DFT results

spline MEAM (force field) run on hexagonal diamond Si [P63/mmc], -1% biaxial strain in the (11-20) plane (remark: without LO-TO splitting) finished: highest phonon wavenumber at q = 0 (without LO–TO splitting) = 517 cm⁻¹; vs experimental value: unstrained Si (4-layer polytype, P63/mmc): highest zone-centre phonon 516 cm⁻¹ (powder, Raman at room temperature)